Formula & Space group & Case & Functional & Remark & ΔHf [eV atom⁻¹] & observed \\
\hline
CoNiPCl & P3m1 & - & PET-OMat-S (machine-learned potential) & - & -0.15 & - \\
ordered ScTe0.5Se0.5 & P3m1 & - & optB88-vdW & - & -1.30 & - \\
tantalum rhenium sulfide (TaReS4) & P-6m2 & - & PBE+D3(BJ) & - & -0.79 & - \\
ordered In0.5Ga0.5As0.5Sb0.5 & Pmm2 & - & r²SCAN & doubtful: it includes the strain energy of another functional's geometry & -0.28 & - \\
palladium rhenium sulfide (PdReS4) & P2/m & - & rev-vdW-DF2 & - & -0.31 & - \\
Fe2Ni intermetallic & I4/mmm & I4/mmm symmetry prior to optimization & GGA-PBE & - & -0.02 & - \\
Na6NI3 & Fm-3m & - & PET-MAD-S 1.6 (machine-learned potential) & - & -0.88 & - \\
lead zirconium tin oxide (Pb2ZrSnO6) & Cm & - & GGA-PBEsol & - & -2.04 & - \\
η-Sn4Au & Ccce & - & GGA-PBE & - & -0.07 & Sn4Au (Aea2): formation enthalpy = -39.5 kJ/mol (by solution calorimetry) \\
CrAuAg intermetallic & Cmcm & - & GGA-PBE & - & 0.16 & - \\
ordered WNbSi1.5Ge0.5 & Pmm2 & - & BLYP & doubtful: it relaxed to a cell whose proportions differ from the given one's by over 8% & 0.02 & - \\
ordered PdIn0.5Al1.5 & Fmm2 & - & GGA-PBEsol & - & -0.49 & - \\
HfGeSi2O8 & C2 & - & GGA-PBE & doubtful: it includes the strain energy of another functional's geometry & -2.61 & - \\
lead aluminum tantalum oxide (Pb2AlTaO6) & Fm-3m & - & MACE-MPA-0 (machine-learned potential) & - & -2.36 & - \\
ordered Hf0.75Zr0.25N & Cmmm & - & SevenNet-0 (machine-learned potential) & - & -1.77 & - \\
ordered Sn1.5Ge0.5C & Pm & - & PET-OMat-S (machine-learned potential) & - & 0.70 & - \\